DFT results

yavapaiite-type SrGeP2O8 in No. 12 by DFT-r2SCAN -> volume 12.2 Å³/atom [experimental value: SrGeP2O8 (C2/c): volume 12.17 Å³/atom (293 K, diffraction)]
Ba2SrS3 in No. 164 by DFT-r2SCAN (remark: without LO-TO splitting) -> highest zone-center phonon 249 cm-1
IF3 in No. 36, at 1 GPa by HSE06+D3(BJ) (remark: without LO-TO splitting) -> highest zone-center phonon 640 cm-1
Rb3NaAuICl2 in No. 6 by r²SCAN+D3(BJ)-ATM -> theoretical smallest direct gap 3.630 eV
EuAgSeF in No. 129, +1% uniaxial strain along [110] by PBEsol+U -> largest spin moment on one atom 6.737 μB
Ba3SrBi2In2S10 in No. 8 by PET-OMat-S+D3(BJ) (machine-learned potential) -> transverse speed of sound in a polycrystal 2.120 km/s, elastic Debye temperature 236.1 K
Bi2Se3 in P21/m, -4.5% biaxial strain in the (100) plane, other dimensions held by PET-MAD-S 1.6 (machine-learned potential) -> energy relative to the unstrained cell 30.52 meV/atom, mean in-plane stress, positive in tension -3.774 GPa
CaAg5 in No. 191 by WC -> theoretical band gap 0.00 eV
SnGe2Si5 in I-42m by vdW-DF-C09 -> formation energy 0.06 eV/atom
Sr2Au2CoO2S2 in I4/mmm by DFT-PBEsol -> density 8.289 g/cm³, mean distance to the nearest neighbour 2.454 Å, lattice constant a 3.925 Å, lattice constant c 18.83 Å, mean distance from the Au site to its 4 nearest neighbours 2.776 Å
Cu2SiTe3 in No. 8 by BEEF-vdW -> volume 27.4 Å³/atom
CuAgZnSiSe4 in No. 82 by DFT-r2SCAN -> hole mass (harmonic mean over directions) 0.300 m_e, highest zone-centre vibration of the computed cell 399.0 cm⁻¹, energy of mixing from Cu2ZnSiSe4 and Ag2ZnSiSe4 in the I-42m structure 10.18 meV/atom
Zr3Zn in No. 47 by DFT-HSE06 -> bulk modulus 85 GPa
Sc2Se2Te in No. 71 by DFT (LDA) -> volume 24.9 Å³/atom
GaScN2 in No. 12 by HISS -> theoretical band gap 2.95 eV
TaTiMo2 in No. 12 by DFT-HSE06 -> theoretical band gap 0.00 eV
Pt4InSn7 in No. 215 by DFT-r2SCAN -> theoretical band gap 0.00 eV
AgAlSn in F-43m by optPBE-vdW -> density of states within about 0.2 eV of the Fermi level 0.380 states/eV per atom, mean Fermi velocity 10.82 10⁵ m/s, Drude plasma energy (mean over directions) 7.246 eV, resistivity times mean free path, ρλ (mean over directions) 10.70 10⁻¹⁶ Ω m²
MoRuHg in I4mm, on the lattice of MoRuAu by HSE12s -> density of states within about 0.2 eV of the Fermi level 0.389 states/eV per atom, mean Fermi velocity 4.887 10⁵ m/s
Sc2N in No. 186, +3.6% biaxial strain in the (11-20) plane, other dimensions held by DFT-PBEsol -> lowest optical phonon at the zone centre (negative if imaginary) 40.54 cm⁻¹
CsNaIn2Si2 in No. 99 by GAM -> formation energy 0.26 eV/atom
Sc2CoRu2Ir in No. 12 by MACE-MPA-0 (machine-learned potential) -> volume 15.9 Å³/atom
Ta2Zr2Ru in No. 139, on the lattice of Ta2Nb2Ru by DFT-PBEsol -> resistivity at 300 K 24.9 μΩ cm
Pd3Zn in No. 221 by mBEEF -> volume 14.4 Å³/atom